DFT results

When AgAlTe2 (I-42d) at ambient pressure is measured, the volume is 29.31 Å³/atom (diffraction). Calculations on silver aluminum telluride (space group P4/mmm, No. 123) (under 1 GPa pressure) with PET-OMat-S (machine-learned potential) yield a mean atomic volume of 24.4 Å3/atom.